DFT results

PBE+U predicts that CuV2S4 [Fd-3m] has a spin contribution to the Cu magnetic moment of 0.18 Bohr magnetons and a spin contribution to the V magnetic moment of 1.70 Bohr magnetons.
BLYP predicts that CeMoO₄Cl [Pc, monoclinic] has a mean atomic volume of 17.0 Å³ per atom. In experiments on it, the volume is 15.71 Å³/atom (297 K, diffraction).